First-principles data

Q: What does r²SCAN give for the Y-Pd-Pb compound Y2Pd2Pb (space group P4/mbm) (fixed Lu2Pd2Pb cell)?
A: The near-Fermi-level density of states (DOS, window half-width ≈ 0.2 eV) is 0.510 states/eV per atom.

Task: estimate the PBE+D3(BJ) result for WMoS4 (space group P-6m2) (-1% biaxial strain in the (0001) plane).
Answer: lowest Γ-point phonon frequency excluding acoustic modes (imaginary reported as negative) 34.15 cm-1

Q: What does GGA-PBEsol give for Ta3VN4O4 (space group Cm) (-1.5% [010] uniaxial strain)?
A: The energy relative to the unstrained structure is 2.562 meV/atom and the uniaxial stress (tension positive) is -3.973 GPa.

Q: What does GGA-PBEsol give for the Sr-Ag-Al compound Sr5Ag4Al (space group P4/mmm)?
A: The near-Fermi-level density of states (DOS, window half-width ≈ 0.2 eV) is 0.814 states/eV per atom.

Q: What does DFT-LDA give for the magnesium cadmium zinc oxide MgCd2Zn3O6 (space group P3m1) (ε_biax = +2% in the (0001) plane, all other strains zero) (remark: doubtful: the gap is so narrow that the bands may be inverted)?
A: The m_e* is 0.11 m_0.

Task: estimate the revPBE result for ScB2N3 (space group Amm2).
Answer: hole effective mass m_h* harmonically averaged over directions 0.896 m_0

Task: estimate the DFT-LDA result for the Mo-Ru-Al compound Mo3Ru3Al5 (space group Cm) ((001)-plane biaxial strain: -1.2%).
Answer: atomic volume 14.1 Å3/atom

Task: estimate the GW (G0W0 from PBE) result for TiPBr (space group P3m1).
Answer: computed energy band gap 1.60 eV

Task: estimate the GGA-PBEsol result for L12 Fe3Ga.
Answer: magnetic moment 1.72 μ_B/atom

Q: What does SCAN give for a sheet of AuCl?
A: The ionisation energy is 5.69 eV.

Q: What does PBE+D3(BJ) give for ZrPtS2Se2 (space group P2/m)?
A: The lowest Γ-point phonon frequency excluding acoustic modes (imaginary reported as negative) is -124.7 cm-1.

Task: estimate the GGA-PBE result for the Ni-Fe compound Ni3Fe (space group C2/m) ((001)-plane biaxial strain: +1%).
Answer: distance from iron to the furthest atom in its first coordination sphere 2.534 angstrom and strain perpendicular to the (001) plane -0.986 %

Task: estimate the DFT-LDA result for B2 GdZn.
Answer: near-Fermi-level density of states (DOS, window half-width ≈ 0.2 eV) 1.232 states/eV per atom, mean magnitude of the group velocity on the Fermi surface 2.704 10⁵ m/s, spin polarization near E_F -1.69 % and largest single-site spin moment (m_max) 6.956 μB

Task: estimate the GGA-PBEsol result for the aluminum indium gallium arsenide AlInGa4As6 (space group Cm).
Answer: m_e* 0.03 m_0

Q: What does GGA-PBEsol give for Ga2Al2N3P (space group Pm)?
A: The mass per unit volume is 4.313 g/cm³, the nearest-neighbor distance averaged over all atoms is 1.984 angstrom, the unit-cell parameter a is 5.396 angstrom, the cell length b is 3.302 angstrom, the cell length c is 5.756 angstrom and the β (conventional cell) is 90.46 deg.

As measured, InP (F-43m) has a volume of 25.41 Å³/atom (diffraction).
Q: What does GGA-PBEsol give for wurtzite InP?
A: The atomic volume is 25.3 Å3/atom.

Q: What does SevenNet-0 (machine-learned potential) give for BaCaF2Cl2 (space group P4mm)?
A: The lowest Γ-point phonon frequency excluding acoustic modes (imaginary reported as negative) is 62.30 cm-1.

Q: What does r²SCAN give for MgZn7S6Se2 (space group P3m1) (-1.5% biaxial strain in the (0001) plane)?
A: The strain perpendicular to the (0001) plane is 0.978 %.

Q: What does GGA-PBEsol give for GeAs2S2Te2 (space group I-4m2) (fixed GeSb2S2Te2 cell) (remark: doubtful)?
A: The near-Fermi-level density of states (DOS, window half-width ≈ 0.2 eV) is 0.356 states/eV per atom.

When BP (zinc blende, F-43m) is measured, the highest zone-centre phonon is 794 cm⁻¹ (300 K, Raman scattering).
Q: What does DFT-LDA give for BP (space group P63/mmc) (remark: without LO-TO splitting)?
A: The highest-frequency Γ mode without LO–TO splitting is 991 cm-1.

Q: What does GGA-PBE give for In5Ga3O12 (space group P1) (-1% biaxial strain in the (001) plane) (remark: doubtful)?
A: The hole effective mass m_h* harmonically averaged over directions is 3.008 m_0.

In experiments on AlPO4 (phase not stated), the optical gap is 8.1 eV.
Task: estimate the GW (G0W0 from PBE) result for AlPO4 (space group I-4).
Answer: computed energy band gap 8.96 eV

Task: estimate the PBE0 result for the rubidium gold oxide RbAu3O2 (space group P-3m1).
Answer: computed energy band gap 3.61 eV

Q: What does GGA-PBEsol give for TaCrC2 (space group R-3m)?
A: The Fermi-level density of states is 0.504 states/eV per atom, the mean magnitude of the group velocity on the Fermi surface is 3.885 10⁵ m/s, the spin polarization near E_F is 27.03 %, the VRH shear modulus G is 191.0 GPa, the Young's modulus (Voigt–Reuss–Hill average) is 470.7 GPa and the C11 is 528.8 GPa.